{"formula": "monoclinic ordered Mg₀.₅Cd₀.₅Se₀.₇₅Te₀.₂₅", "sg": "Cm", "case": "under biaxial strain of -1.2% in the (001) plane", "xc": "PBE+D3(BJ)", "volume [Å^3/atom]": 28}
{"formula": "zinc blende cadmium oxide", "case": "under biaxial strain of +0.75% in the (001) plane", "xc": "PET-OMat-S (machine-learned potential)", "volume [Å^3/atom]": 17, "experiment": "unstrained CdO (Fm-3m): volume = 12.94 Å³/atom (diffraction)"}
{"formula": "orthorhombic Zn₃CaO₄", "sg": "Amm2", "case": "under biaxial strain of -1% in the (010) plane", "xc": "rigid-ion Morse (force field)", "volume [Å^3/atom]": 14}
{"formula": "rhombohedral Sr₂OSe", "sg": "R-3m", "xc": "DFT-LDA", "volume [Å^3/atom]": 22}
{"formula": "GaAlO3", "sg": "Cm", "case": "+1% biaxial strain in the (100) plane", "xc": "SevenNet-l3i5 (machine-learned potential)", "volume [Å^3/atom]": 10}
{"formula": "trigonal ordered InSe₀.₇₅S₀.₂₅", "sg": "P3m1", "case": "under biaxial strain of +1% in the (0001) plane", "xc": "DFT-LDA", "volume [Å^3/atom]": 28}
{"formula": "tetragonal Nb₄Ru", "sg": "I4/mmm", "case": "under 3 GPa", "xc": "MACE-MPA-0 (machine-learned potential)", "volume [Å^3/atom]": 17}
{"formula": "2H-silver", "case": "under biaxial strain of -1.2% in the (0001) plane", "xc": "PET-OMAD-S (machine-learned potential)", "volume [Å^3/atom]": 16, "experiment": "unstrained Ag (P63/mmc): volume = 17.81 Å³/atom (diffraction)"}
{"formula": "orthorhombic Ga₂MoB₂", "sg": "Imm2", "xc": "GGA-PBEsol", "volume [Å^3/atom]": 12}
{"formula": "orthorhombic Sn₂NiCu₅", "sg": "Amm2", "case": "under biaxial strain of -3% in the (010) plane", "xc": "DFT-LDA", "volume [Å^3/atom]": 13}
{"formula": "orthorhombic Mo₃Nb₃Ti₂", "sg": "Pmm2", "case": "under biaxial strain of +1.2% in the (010) plane", "xc": "PET-MAD-S 1.6 (machine-learned potential)", "volume [Å^3/atom]": 17}
{"formula": "orthorhombic Cu₃PAs", "sg": "Pmm2", "xc": "PET-MAD-S 1.6 (machine-learned potential)", "volume [Å^3/atom]": 16}
{"formula": "rhombohedral Sn₃MoS₈", "sg": "R-3m", "case": "under biaxial strain of -1.2% in the (0001) plane", "xc": "GGA-PBE", "volume [Å^3/atom]": 24}
{"formula": "WMoN2", "sg": "Pmc21", "case": "-1.5% biaxial strain in the (100) plane", "xc": "GGA-PBEsol", "volume [Å^3/atom]": 10}
{"formula": "trigonal lanthanum scandate (LaScO₃)", "sg": "P3m1", "xc": "GGA-PBEsol", "volume [Å^3/atom]": 13, "experiment": "LaScO3 (Pnma): volume = 13.31 Å³/atom (diffraction)"}
{"formula": "cubic Mo₇Ti", "sg": "Im-3m", "xc": "GGA-PBE", "volume [Å^3/atom]": 16}
{"formula": "α-SnBaP₂O₈", "xc": "vdW-DF-C09", "volume [Å^3/atom]": 14, "experiment": "volume = 14.13 Å³/atom (293 K, diffraction)"}
{"formula": "orthorhombic Ti₂TaZrSi₄", "sg": "Cmmm", "case": "ε_[100] = +0.5%, uniaxial", "xc": "PET-OMAD-S (machine-learned potential)", "volume [Å^3/atom]": 15}
{"formula": "rhombohedral GaInO₃", "sg": "R3c", "case": "under biaxial strain of +3% in the (11-20) plane", "xc": "PET-MAD-S 1.6+D3(BJ) (machine-learned potential)", "volume [Å^3/atom]": 11, "experiment": "unstrained GaInO3 (P63/mmc): volume = 11.42 Å³/atom (diffraction)"}
{"formula": "InGeSbTe4", "sg": "I-4m2", "xc": "GGA-PBEsol", "volume [Å^3/atom]": 30}
{"formula": "W2SSe3", "sg": "P-3m1", "case": "P-3m1 order with 20% unlike pairs", "xc": "SevenNet-0+D3(BJ) (machine-learned potential)", "volume [Å^3/atom]": 19}
{"formula": "cubic NbNa₃Se₄", "sg": "I-43m", "xc": "GGA-PBE", "volume [Å^3/atom]": 26}
{"formula": "Mo3ReS8", "sg": "P-6m2", "case": "at 1.5 GPa", "xc": "PBE+D3(BJ)", "volume [Å^3/atom]": 17}
{"formula": "monoclinic Ge₇Si₅", "sg": "C2", "xc": "optB88-vdW", "volume [Å^3/atom]": 23}